Simulation summary

According to r²SCAN, FeSrSbO$_{6}$ [#149] has a net magnetic moment μ of 0.00 μB per atom.

At the r2SCAN+U level, iron(III) sulfate [#14] shows a net magnetic moment μ of 0.00 μB per atom.

At the r²SCAN level, HgMgGe$_{2}$P$_{4}$ [#82] shows a net magnetic moment μ of 0.00 μB per atom.

According to r²SCAN, BaAlGeF [P4/nmm] has a net magnetic moment μ of 0.00 μB per atom.

According to GGA-PBEsol, In$_{2}$Cu$_{2}$La [#12] has a net magnetic moment μ of 0.00 μB per atom.

At the r2SCAN+rVV10 level, SnHgSr [#194] shows a net magnetic moment μ of 0.00 μB per atom.

According to GGA-PBEsol, GaCoHf$_{4}$ [#124] has a net magnetic moment μ of 0.00 μB per atom.

At the r²SCAN level, ZrHf$_{2}$N [#65] shows a net magnetic moment μ of 0.00 μB per atom.

According to r²SCAN, La2CoMnO6 [C2/m] has a net magnetic moment μ of 0.60 μB per atom. Measurements on La2CoMnO6 (P21/c) find a saturation moment per atom of 0.568 μB (powder, 5 K, vibrating-sample magnetometry at 5 T).

At the r²SCAN level, AlZn$_{3}$Na$_{2}$ [#166] shows a net magnetic moment μ of 0.00 μB per atom.

At the r²SCAN level, AlZr$_{3}$C$_{4}$ [#221] shows a net magnetic moment μ of 0.00 μB per atom.

At the r²SCAN level, Ruddlesden-Popper dicalcium manganate [#142] shows a net magnetic moment μ of 0.00 μB per atom.

According to r2SCAN+U, lanthanum chromium borate [#155] (remark: the magnetic order is undecided) has a net magnetic moment μ of 0.45 μB per atom.

At the r²SCAN level, Y$_{2}$SbTe [#166] shows a net magnetic moment μ of 0.00 μB per atom.

According to r2SCAN+rVV10, Ag$_{7}$Te$_{3}$Se [#8] has a net magnetic moment μ of 0.00 μB per atom.

According to r2SCAN+rVV10, GaNdTe$_{2}$ [#166] (remark: 4f moments left out) has a net magnetic moment μ of 0.00 μB per atom.